Computed values

| crystal | symmetry | case | lab value | method | computed Eg^dir [eV] |
|---|---|---|---|---|---|
| cubic GaP | - | at 2 GPa | GaP (F-43m) at ambient pressure: smallest direct gap = 2.78 eV (298 K, at zone centre) | PW91 | 1.986 |
| cubic KZnF3 | - | - | - | GW (G0W0 from PBE) | 8.873 |
| 2H-SiC | #186 | +2% biaxial strain in the (0001) plane | unstrained SiC (3C, F-43m): smallest direct gap = 6.0 eV (298 K) | GW (G0W0 from PBE) | 4.702 |
| cubic BAs | F-43m | -1.5% biaxial strain in the (001) plane | unstrained BAs (zinc blende, F-43m): smallest direct gap = 4.12 eV (300 K, spectroscopic ellipsometry) | GW (G0W0 from PBE) | 4.021 |
| SnGeO4 | #119 | -1.5% biaxial strain in the (100) plane | - | HSE06@PBE | 3.860 |
| cubic Ca2Si | - | - | Ca2Si (Pnma): band gap = 0.9 eV (298 K) | HSE06@PBE | 1.134 |
| zinc-blende BP | F-43m | at 5 GPa | BP (F-43m): smallest direct gap = 4.25 eV (film, photo- and electroreflectance) | HSE06@PBE | 4.375 |
| rock-salt CaSe | Fm-3m | - | smallest direct gap = 4.9 eV (at an unstated temperature) | GW (G0W0 from PBE) | 4.635 |
| cubic SrF2 | #225 | +1.5% biaxial strain in the (110) plane | - | GW (G0W0 from PBEsol) | 10.25 |
| PbTiO3 | #99 | +0.75% biaxial strain in the (001) plane | - | PBEsol | 2.046 |
| NaMgAs | #129 | - | - | HSE06 | 1.787 |
| KAs4O6Cl | P6/mmm | - | - | PBEsol+SOC | 3.317 |